- UScS₃ (Cmcm, #63), Sb-on-S substitution (site 1 of 2), dopant: Sb, 5.56%: PBEsol N(E) within ~0.4 eV of E_F 1.303 states/eV per atom, spin polarization around the Fermi energy 80.21 %, total spin moment per cell 13.98 μB, max. atomic spin moment m_s 2.019 μB
- Ti₄C₂O (C2/m, #12), (0 0 1) surface plane, 13.9-Å-thick slab: HSE06 (remark: doubtful: it includes the strain energy of another functional's geometry) surface energy σ 2.37 J/m^2
- Y₆Al₂N (Fm-3m, #225), (1 1 1) surface plane, 21.9-Å-thick slab: r2SCAN electron work function 3.55 eV
- Y₂Te₃ (Fddd, #70), (1 0 0) surface plane, 8.6-Å-thick slab: HSE06 theoretical min. direct gap 1.570 eV
- Pt₂SnSi₂ (P6₃/mmc, #194), Al-on-Sn substitution, 1/8 substitution: BLYP (remark: doubtful: it includes the strain energy of another functional's geometry) ΔE_sub -1.28 eV
- YTi₂Co₃ (P4/mmm, #123), Sc-on-Ti substitution, 1/8 substitution: PBEsol (remark: doubtful: the cells may be in different spin or electronic states, so their differences needn't come from the stated change) ΔE_sub 0.38 eV
- Ni₂Ge (P-62m, #189): SCAN+rVV10 N(E) within ~0.4 eV of E_F 0.432 states/eV per atom
- Rh₂In₂Sn, film, in (10-10) orientation,, ≈8-Å-thick layer with the outermost In substituted by Al, indices in the ordered crystal's lattice basis: HSEsol+SOC theoretical energy band gap 0.00 eV
- CaZnSbH (R-3m, #166), (11-20) surface plane, 6.5-Å-thick slab: PBEsol ionization energy 4.18 eV
- Ca₂Ag (I4/mcm, #140), neutral O interstitial, 24-atom cell, Ag-rich growth conditions: MACE-MPA-0 (machine-learned potential) energy of formation -5.24 eV
- anti-CdI2-type Ti₂O, Pb-on-Ti substitution, 1/18 substitution: revTPSS (remark: doubtful: it includes the strain energy of another functional's geometry) ΔE_sub 3.35 eV
- h-YInO₃, Bi-on-In substitution, 1/6 substitution: r2SCAN+D3(BJ) theoretical widest gap in the density of states around E_F 2.191 eV, theoretical E_LUMO − E_HOMO 2.191 eV; vs expt.: undoped YInO3 (P63cm): band gap 3.8 eV (powder, diffuse reflectance edge)
- BaIrNiZn (R3m, #160), Ga-on-Zn substitution, 1/8 substitution: PET-OMAD-S (machine-learned potential) ΔE_sub -0.55 eV
- IrCuO₄ (I4₁md, #109), (1 1 0) surface plane, 6.6-Å-thick slab: PBEsol surface energy σ 1.41 J/m^2
- ZrSSe (Pnma, #62): PET-MAD-S 1.6 (machine-learned potential) E_f -1.64 eV/atom
- La6PS5 (C2/m): PET-MAD-S 1.6 (machine-learned potential) (remark: without LO-TO splitting) highest Γ-point phonon frequency 270 1/cm
- Hf₄Zr₂AlAs₂ (Amm2, #38): PBEsol mean atomic volume 19.3 A^3/atom
- tetragonal U₃Si, (1 0 1) surface plane, 9.7-Å-thick slab: MS-B86bl N(E) within ~0.2 eV of E_F 2.565 states/eV per atom
- In3AlAs2Sb2 (Pmm2), neutral In-on-Sb antisite (next to 4 In), 32-atom cell, from the pure elements: PET-OMat-S (machine-learned potential) energy of formation 1.13 eV
- Bi2CuO4 (I4/mmm), (100) surface, 9.8 Å film: HISS electron work function 5.04 eV; vs expt.: Bi2CuO4 (P4/ncc): work function 5.79 eV (film, UPS secondary-electron cutoff)
- BaTlO₆I (P312, #149): HSE06 unit-cell parameter a 5.552 Å, unit-cell parameter c 5.616 Å
- In₂SbTe (P4/mmm, #123), (1 1 0) surface plane, 6.1-Å-thick slab: MS-B86bl (remark: doubtful: it includes the strain energy of another functional's geometry) surface energy σ 0.16 J/m^2
- CuGaSn₂O₆ (R3, #146): MACE-MPA-0 (machine-learned potential) Hill shear modulus 50.71 GPa, Young's modulus (Voigt–Reuss–Hill average) 136.7 GPa, C11 266.3 GPa, C12 143.0 GPa, C13 91.66 GPa, C33 197.6 GPa
- tetragonal SrTiO₃ (I4/mcm, #140), Y-on-Sr substitution, 1/8 substitution: LDA (remark: doubtful: it includes the strain energy of another functional's geometry) ΔE_sub -0.62 eV